When ilmenite-type NiTiO$_3$ is calculated with DFT (PBEsol), the V/N is 9.8 Å³/atom. Experiment gives it a volume of 10.08 Å³/atom (diffraction).
When Au$_5$Zn$_3$ (space group P4/mmm, No. 123) (+1% biaxial strain in the (001) plane) is calculated with r2SCAN meta-GGA, the V/N is 16.2 Å³/atom.
We ran DFT (PBEsol) on NaLaZr2O6 (space group R3) (-1.5% uniaxial strain along [1-100]) and found that its V/N is 13.4 Å³/atom.
When MgCN$_2$ (space group R$\bar{3}$m, No. 166) (-0.5% biaxial strain in the (11-20) plane) is calculated with DFT-LDA, the V/N is 10.4 Å³/atom.
When Co$_2$WAl$_3$ (space group P$\bar{4}$m2, No. 115) is calculated with DFT (PBEsol), the V/N is 14.9 Å³/atom.
When antiperovskite Ca$_3$SnO (-0.75% uniaxial strain along [111]) is calculated with WC, the V/N is 21.7 Å³/atom. In experiments on unstrained Ca3SnO (Pm-3m), the volume is 22.59 Å³/atom (diffraction).
We ran SevenNet-0 (machine-learned potential) on Sc$_4$P$_3$S (space group Cmmm, No. 65) (+1.6% biaxial strain in the (100) plane) and found that its V/N is 19.0 Å³/atom.
We ran DFT-LDA on Ag$_4$InSn$_2$Sb (space group I4/mmm, No. 139) and found that its V/N is 22.0 Å³/atom.
We ran r2SCAN meta-GGA on ZrRhAl$_5$ (space group P4/mmm, No. 123) (-2.4% biaxial strain in the (100) plane) and found that its V/N is 16.2 Å³/atom.
We ran PET-OMat-S (machine-learned potential) on Y$_2$Ga$_4$AlInN$_8$ (space group Amm2, No. 38) and found that its V/N is 13.6 Å³/atom.
When Co$_5$PdNi$_2$ (space group R3m, No. 160) (at 5 GPa) is calculated with EAM (force field), the V/N is 11.4 Å³/atom.
When Na4ZnSb2 (space group R-3m) is calculated with PET-MAD-S 1.6+D3(BJ) (machine-learned potential), the V/N is 30.8 Å³/atom.
We ran DFT (PBEsol) on MgZr$_6$Al (space group Cmmm, No. 65) (P4/mmm order) and found that its V/N is 20.9 Å³/atom.
We ran WC on Zr$_3$Ta$_5$Si$_8$ (space group Pm, No. 6) and found that its V/N is 15.9 Å³/atom.
When WMoIrCu (space group Pmm2) (at 10 GPa) is calculated with DFT (PBEsol), the V/N is 13.6 Å³/atom.
We ran DFT (PBEsol) on Nb$_7$Cu (space group I4/mmm, No. 139) and found that its V/N is 16.9 Å³/atom.